First-principles data

When Al3GaN4 [P3m1, No. 156] (-1.2% uniaxial strain along [0001]) is calculated with r²SCAN (remark: without LO-TO splitting), the ω_max(Γ) is 844 cm-1.

When CoLi7 [I4/mmm] is calculated with GGA-PBEsol (remark: without LO-TO splitting), the ω_max(Γ) is 408 cm-1.

When FeSi [Pm-3m, No. 221] is calculated with GGA-PBEsol (remark: without LO-TO splitting), the ω_max(Γ) is 330 cm-1. Measurements on FeSi (cubic B20, P213) find a highest zone-centre phonon of 454 cm⁻¹ (single crystal, 4 K, far-infrared reflectivity).

We ran r²SCAN on Ga4SiO8 [C2/m, No. 12] (remark: without LO-TO splitting) and found that its ω_max(Γ) is 870 cm-1.

When AgSn2Te3 [Immm] (+1% uniaxial strain along [010]) is calculated with HSE (remark: without LO-TO splitting), the ω_max(Γ) is 119 cm-1.

When HfMnAu4 [P4/mmm] is calculated with HSE (remark: without LO-TO splitting), the ω_max(Γ) is 172 cm-1.

When BiInO4 [P2/c, No. 13] (+3% biaxial strain in the (001) plane) is calculated with PET-OMAD-S (machine-learned potential) (remark: without LO-TO splitting), the ω_max(Γ) is 608 cm-1.

When Mo5TiSi4 [P4/mmm, No. 123] is calculated with MACE-MPA-0 (machine-learned potential) (remark: without LO-TO splitting), the ω_max(Γ) is 291 cm-1.

When Sn4NiPd [P4/mmm, No. 123] (at 6 GPa) is calculated with HSE (remark: without LO-TO splitting), the ω_max(Γ) is 198 cm-1.

When LiGaSeS [I212121] (+1.5% biaxial strain in the (001) plane, other dimensions held) is calculated with HSE (remark: without LO-TO splitting), the ω_max(Γ) is 336 cm-1.

We ran PET-MAD-S 1.6 (machine-learned potential) on YCsSTe [R3m, No. 160] (remark: without LO-TO splitting) and found that its ω_max(Γ) is 238 cm-1.

When CdGeAsSb [Cc] is calculated with PET-OMat-S (machine-learned potential) (remark: without LO-TO splitting), the ω_max(Γ) is 237 cm-1.